Simulation summary

Within HSE06@PBE, AlTaO4 [C2/m] (-1% biaxial strain in the (001) plane) is found to have a calculated minimum direct band gap of 6.363 eV.

rhombohedral Ga2CaSb2 [R-3m, No. 166] was studied in DFT (PBE), where its cell length a equals 4.350 Å, its unit cell dimension c equals 26.37 Å, its density equals 4.877 g/cm^3 and its average distance from each atom to its closest neighbor equals 2.739 Å.

WC-type TaC [P-6m2] was studied in BLYP (remark: without LO-TO splitting), where its maximum zone-center phonon frequency (no LO-TO splitting) equals 461 cm⁻¹.

Within LDA+U, cubic NbVLi2O6 [Fm-3m, No. 225] (remark: doubtful) is found to have a direction-averaged hole mass mh (harmonic mean) of 1.594 m_e.

Within GFN1-xTB (tight binding), Si2GeN4 [P21/m] (+2% uniaxial strain along [010]) is found to have a volume per atom of 12.0 Å3/atom.

rocksalt yttrium monoarsenide was studied in r2SCAN meta-GGA, where its volume per atom equals 24.7 Å3/atom. When it is measured, the volume is 24.21 Å³/atom (diffraction).

Within PET-OMat-S (machine-learned potential), orthorhombic Sn2GeSi5 [Cmm2, No. 35] is found to have a Debye temperature derived from elastic moduli of 371.9 K.

Within DFT (PBEsol), monoclinic Al5CuCo [Cm, No. 8] is found to have a volume per atom of 14.2 Å3/atom.

trigonal VTiBa2S6 [P-3m1, No. 164] was studied in PET-OMAD-S (machine-learned potential), where its volume per atom equals 21.3 Å3/atom.

Within DFT (PBE), wurtzite gallium monoarsenide is found to have a volume per atom of 23.8 Å3/atom. Experimentally, GaAs (F-43m) has a volume of 22.59 Å³/atom (diffraction).

Ba2SnZrO6 [P4/mmm] was studied in r2SCAN meta-GGA, where its density equals 6.640 g/cm^3, its average distance from each atom to its closest neighbor equals 2.246 Å, its cell length a equals 4.182 Å, its unit cell dimension c equals 8.301 Å and its Zr-site bond length averaged over the 4 nearest neighbours equals 2.091 Å.

Within DFT (PBE), Hf2ZrTiO8 [P2] is found to have an average electron effective mass of 0.97 m_e.